Computed values

formula & space group & system & method & volume per atom [Å^3/atom] & measured \\
\hline
lead hafnate (PbHfO$_{3}$) & P6$_{3}$/mmc, no. 194 & - & DFT-r2SCAN & 14.5 & PbHfO3 (Pbam): volume = 13.97 Å³/atom (diffraction) \\
Ge6Se5Te & C2/m & at 8 GPa & BLYP & 23.1 & - \\